hexagonal B2NAs (space group P-6m2) was studied in optB88-vdW, where its V/N equals 13.6 Å³/atom.
rhombohedral Li2TaNbO6 (space group R-3) was studied in GGA-PBE, where its V/N equals 10.9 Å³/atom.
Within GGA-PBEsol, LaCrO3 (space group Pm-3m) (remark: not the ground state) is found to have a V/N of 11.4 Å³/atom. Experiment gives LaCrO3 (Pm-3m) a volume of 11.86 Å³/atom (diffraction).
Within GGA-PBE, trigonal TlAl2 (space group P-3m1) is found to have a V/N of 22.0 Å³/atom.
Within r2SCAN+rVV10, Sn2BiTaO6 (space group Pmm2) is found to have a V/N of 16.1 Å³/atom.
Within LDA, monoclinic CoCuAl5 (space group Cm) is found to have a V/N of 13.7 Å³/atom.
trigonal Sn2Si5Ge (space group P3m1) was studied in r²SCAN, where its V/N equals 23.8 Å³/atom.
Within GGA-PBE, trigonal GaAlN2 (space group P3m1) (P3m1 order with 33% unlike pairs) is found to have a V/N of 11.2 Å³/atom.
Si4GeSn3 (space group Cm) (-1.5% biaxial strain in the (001) plane) was studied in SevenNet-0 (machine-learned potential) (remark: doubtful: it relaxed to a cell whose proportions differ from the given one's by over 8%), where its V/N equals 25.3 Å³/atom.
Nd2O3 (space group P-3m1) was studied in GGA-PBEsol, where its V/N equals 14.4 Å³/atom. In experiments on Nd2O3 (P321), the volume is 15.35 Å³/atom (diffraction).
Within rigid-ion Morse (force field), perovskite BaSnO3 (+1.2% biaxial strain in the (110) plane) is found to have a V/N of 14.3 Å³/atom. Experiment gives unstrained BaSnO3 (Pm-3m) a volume of 13.87 Å³/atom (diffraction).
monoclinic Ag3Cu3Al2 (space group Pm) was studied in LDA, where its V/N equals 13.7 Å³/atom.